Computed values

## Ca3CdO4 (Pmmm), -1.5% biaxial strain in the (001) plane
HSE06 results
computed bandgap: 3.74 eV

## monoclinic ZnGaAlS2O2 (C2, no. 5), +2% biaxial strain in the (001) plane, other dimensions held
HSE06 results
computed bandgap: 2.45 eV

## monoclinic Lu2BiAsO8 (C2, no. 5), on the lattice of Lu2BiSbO8
HSE06 results
computed bandgap: 2.82 eV

## orthorhombic MgZn2O3 (Immm, no. 71)
PBEsol results
computed bandgap: 1.70 eV
experiment: MgZn2O3 (alloy, P63mc): band gap = 3.99 eV (film, optical transmission)

## perovskite KTaO3, +2.4% uniaxial strain along [001], other dimensions held
GW (G₀W₀@PBE) results
computed bandgap: 3.29 eV
experiment: unstrained KTaO3 (perovskite, Pm-3m): band gap = 3.5 eV

## La2AsTe (R3m)
HSE06 results
computed bandgap: 0.00 eV

## LuPd2Ge2 (I4/mmm)
WC results
computed bandgap: 0.00 eV

## Bi2TlO4F (C2/m)
HSE06 results
computed bandgap: 2.63 eV

## monoclinic Au3Sn6BiSb2 (C2/m, no. 12), +0.75% uniaxial strain along [001]
HISS results
computed bandgap: 0.00 eV

## TiO2(B)
vdW-DF3-opt2 results
computed bandgap: 2.83 eV
experiment: band gap = 3.0 eV (TiO2 (B), n-type)

## trigonal BeS (P-3m1, no. 164), -2% biaxial strain in the (0001) plane
HSE06+D3 results
computed bandgap: 4.56 eV
experiment: unstrained BeS (F-43m): band gap = 5.5 eV

## orthorhombic BeCdO2 (Pmc21, no. 26)
M06-SX results
remark: doubtful: the cell isn't fully relaxed
computed bandgap: 3.01 eV

## rhombohedral ScAlO3 (R3c, no. 161)
r2SCAN results
computed bandgap: 5.26 eV

## trigonal InGaAsBi (P3m1, no. 156), on the lattice of InGaPBi
PBEsol results
computed bandgap: 0.00 eV

## trigonal SnB2O3Cl2 (P31m, no. 157)
LDA results
computed bandgap: 2.23 eV

## monoclinic Sc2S3 (C2/c, no. 15)
evGW@r²SCAN results
computed bandgap: 3.01 eV
experiment: Sc2S3 (Fddd): band gap = 2.8 eV

## AgZnPO4 (I-4)
LDA results
computed bandgap: 1.50 eV

## AgYO2 (P63/mmc), on the lattice of KYO2
HSE06 results
computed bandgap: 2.33 eV

## cubic Al3InSe4 (Pm-3m, no. 221), +1.6% uniaxial strain along [110], other dimensions held
LDA results
computed bandgap: 0.00 eV

## cubic Be3ZnSe4 (P-43m, no. 215), at 2.5 GPa
HSE06 results
computed bandgap: 3.49 eV

## rocksalt MgSe
HSE06@PBE results
computed bandgap: 2.71 eV
experiment: MgSe (zincblende, F-43m): band gap = 4.0 eV

## trigonal SrRuTeO6 (P312, no. 149), -0.8% uniaxial strain along [0001]
HSE06 results
computed bandgap: 1.90 eV

## trigonal W2Mo2SSe7 (P3m1, no. 156)
HSE06 results
computed bandgap: 0.94 eV

## monoclinic MgVI4 (P2/m, no. 10)
HSE06+D3(BJ) results
computed bandgap: 3.32 eV

## rhombohedral Cd4BeTe5 (R3m, no. 160)
r²SCANh+SOC results
computed bandgap: 1.62 eV

## triclinic CdAl2SeTe3 (P1, no. 1)
GW (G₀W₀@r²SCAN) results
computed bandgap: 2.89 eV

## Y2S3 (Fddd)
GLLB-SC results
computed bandgap: 3.71 eV
experiment: Y2S3 (monoclinic, P21/m): band gap = 2.58 eV

## monoclinic AlPO4 (P21, no. 4), +2.4% biaxial strain in the (001) plane, other dimensions held
r²SCAN+D3(BJ)-ATM results
computed bandgap: 6.25 eV
experiment: unstrained AlPO4 (phase not stated): optical gap = 8.1 eV

## zincblende SiGe (F-43m, no. 216), +1.2% biaxial strain in the (110) plane
HSE06 results
computed bandgap: 1.08 eV
experiment: Si0.5Ge0.5 (alloy, amorphous): optical gap = 1.43 eV (film, hydrogenated a-Si,Ge:H, about 50 at.% Ge, magnetron sputtered, Tauc plot)

## rhombohedral ScIn2YN4 (R3m, no. 160)
DD-RSH-CAM results
computed bandgap: 2.35 eV

## tetragonal BeCdGeS4 (I-4, no. 82)
SCAN0 results
computed bandgap: 4.35 eV

## orthorhombic InGaAs2O8 (Immm, no. 71)
PBEsol results
computed bandgap: 0.31 eV